Calculated properties

Compound & Space group & Case & Functional & Volume per atom [Å^3/atom] & expt. \\
\hline
AlAg$_2$Ti & Fm$\bar{3}$m & - & HSE06 & 16 & - \\
AuNb$_3$ & P4/mmm & - & MS-PBEl & 18 & AuNb3 (Pm-3n): volume = 17.73 Å³/atom (diffraction) \\
Cs2TlInCl4 & P2/m & - & PET-OMat-S (machine-learned potential) & 39 & - \\
Pd$_2$NaH & Fd$\bar{3}$m & - & LDA & 15 & - \\
K$_3$Rb$_3$Te$_2$SSe$_3$ & R3 & - & HSE06 & 40 & - \\
Zr2AgAuZn2 & P-6m2 & - & PET-MAD-S 1.6 (machine-learned potential) & 18 & - \\
Cu$_4$PtIrMg$_2$ & I4/mmm & - & SevenNet-l3i5 (machine-learned potential) & 14 & - \\
Ni$_2$HfSi$_2$ & I4/mmm & at 5 GPa & PET-MAD-S 1.6 (machine-learned potential) & 13 & - \\
NbAlO$_4$ & F$\bar{4}$3m & - & LDA+U & 23 & - \\
B$_5$N$_4$Sb & Imm2 & - & r2SCAN & 8 & - \\
HgCaO$_2$ & P6$_3$/mmc & - & MACE-MPA-0 (machine-learned potential) & 18 & - \\
AuLa$_2$CaBa & P4/mmm & - & PBEsol & 40 & - \\
Ca$_2$C$_4$N$_4$Se$_3$S & P1 & - & HSE06 & 19 & - \\
VW2 & P-3m1 & - & PET-OMat-S (machine-learned potential) & 15 & - \\
ZrYB$_4$ & P6/mmm & - & HSE06 & 11 & - \\
Ca2Au2Ga & C2/m & - & r2SCAN & 23 & - \\